Simulation summary

Formula; Symmetry; Functional; dν/dP of the highest-wavenumber mode [cm-1/GPa]; −d ln ω_max/d ln V; min. Grüneisen γ (modes ≥ 50 cm-1); Bulk modulus [GPa]; experiment
clinopyroxene magnesium metagermanate; C2/c, #15; r2SCAN meta-GGA; 4.7; 0.68; 0.04; 124; bulk modulus 131 GPa (high-clinoenstatite, elastic wave velocity)
La3Ru; Pnma; r2SCAN meta-GGA; 0.3; 0.10; -0.4; 37; -
HfB2O5; P21/c; r2SCAN meta-GGA; 5.0; 1.03; 0.01; 237; bulk modulus 223 GPa (single crystal, synchrotron single-crystal X-ray diffraction in a diamond anvil cell)
CoNi3Si8; Pm-3m; r2SCAN meta-GGA; 4.2; 1.68; 1.43; 177; -
Co6FeGa5; Cmmm, #65; r2SCAN meta-GGA; 3.3; 2.12; 1.4; 181; -
Al5LaNi2; Immm, #71; r2SCAN meta-GGA; 5.0; 1.13; 0.77; 101; -
γ-molybdenum monocarbide; -; r2SCAN meta-GGA; 2.8; 1.67; 1.67; 361; -
Al5W; P6_322, #182; r2SCAN meta-GGA; 4.2; 1.38; 1.1; 139; -